Simulation summary

[PBEsol+DMFT] monoclinic Rh₄CoNi₅ (No. 12): calculated band gap = 0.0 eV
[r2SCAN meta-GGA] orthorhombic Mo₆Ag (No. 69), (001) surface, 15.8 Å thick film: DOS near EF (about ±0.2 eV) = 0.691 states/eV per atom
[SG4] CaBi₂S₄, sheet: CBM depth below vacuum = 4.8 eV
[HSEsol] hexagonal ScRh₃B₄ (No. 176): DOS near EF (about ±0.4 eV) = 0.131 states/eV per atom
[HSE06 hybrid DFT] tetragonal Ba₂IrPtGe (No. 129): bulk modulus = 51 GPa
[EAM (force field)] tetragonal Co₃Pt₂Al (No. 123), (110) surface, 7.6 Å thick film: surface energy = 2.2 J/m²
[mBEEF] monoclinic InSbTe₄ (No. 12), (010) surface, 4.3 Å thick film: IP = 4.5 eV
[DFT-LDA] BaPdO3 (C2/m) (remark: doubtful: it includes the strain energy of another functional's geometry): formation energy from the elements = -1.8 eV atom⁻¹
[rVV10] orthorhombic PdTe₄ (No. 53), P atom occupying a Te lattice site (4-fold site), 1-in-32 replacement: DOS near EF (about ±0.4 eV) = 0.550 states/eV per atom
[r2SCAN meta-GGA] tetragonal Pt₄Ag₅ (No. 139), (100) surface, 8.5 Å thick film: calculated band gap = 0.0 eV
[rVV10] monoclinic scandium tantalate (No. 10), sheet, 2 layers thick: CBM depth below vacuum = 4.7 eV
[r2SCANh] triclinic ordered GaTe₀.₅Se₀.₅ (No. 2), neutral Se on the Ga site (site 4 of 4), cell size N_atoms = 32: calculated widest band gap in the vicinity of the Fermi level = 0.893 eV, calculated HOMO-LUMO energy gap ΔEHL = 0.893 eV, total magnetic moment per cell = 1 μB, highest spin moment of any atom = 0.390 μB; vs measured: GaTe0.5Se0.5 (alloy, monoclinic, C2/m): band gap = 1.8 eV (nanostructure, photoluminescence)